Computed values

According to VASP (RPBE), Rh/Ru/Ir(111) (ε = −0.2%, T = 50 °C) has a d-band centre of -1.88 eV, a lowest exchange energy with the second layer of 0.41 eV, a CO adsorption energy of -1.40 eV and a M-CO stretch of atop CO of 463 cm⁻¹.
According to r²SCAN, U2Mo3Ge4 (#14) has a formation energy of -0.33 eV per atom.
According to HSE, Th2N2Te (#164) has a theoretical band gap of 1.43 eV.
According to r²SCAN, anhydrous zinc sulfate (#63) has a formation energy of -1.57 eV per atom. Measurements on ZnSO4 (Pnma) find a formation enthalpy of -983 kJ/mol (powder, standard thermochemical table).
According to r²SCAN, CsBaRh4Ge4 (P4/nmm) has a net magnetic moment of 0.00 μB per atom.
According to GGA-PBE, B2 LaMg (Pm-3m) has a net magnetic moment of 0.00 μB per atom.
According to r2SCAN, against HSE06's band edges, interstitial H in Mg2BiI (I-42d) has a defect's donor level, below the conduction-band bottom of 0.73 eV, a defect's acceptor level, above the valence-band top of 0.94 eV and a defect's deepest level, from the nearer band edge of 0.73 eV.
At the an optimally tuned hybrid with spin-orbit coupling level, CdSnF6 (#148) shows a theoretical band gap of 9.17 eV.
According to HSE06+D3, ZnThN2 (#156) has a theoretical band gap of 2.71 eV.
At the r2SCAN+rVV10 level, BaScSi (#129) shows a density of 4.03 g/cm³, an energy above competing phases of 47 meV/atom, a cohesive energy of 4.33 eV/atom and a states at Fermi level of 0.44 per eV per atom.
According to r2SCAN ΔSCF with a full core hole, the Cl–Si–(μ-O)–Si(NH)–NH2 surface dimer has a O 1s shift of -0.56 eV and a Si 2p shift of the left atom of 1.85 eV.
At the DFT code (PBE) level, the B-segregated Σ3(112) GB in Nb shows a boundary energy of -0.028 J/m², a segregation energy of -0.427 eV per solute, a segregation energy of the least bound solute of -0.427 eV and a boundary expansion of 0.336 Å.